First-principles data

With a Pourbaix diagram (r2SCAN, with tabulated energies of ions and oxides), we obtain for LaIr₄B₄ (P4₂/n) (pH: 7) a driving force to decompose in water at pH 7 and 0 V of 1.40 eV per atom, a share of its atoms other than O and H that dissolve or leave as gas at pH 7 and 0 V of 56 % and a volume of the solids with oxygen that it turns into at pH 7 and 0 V, over its own of 0.0.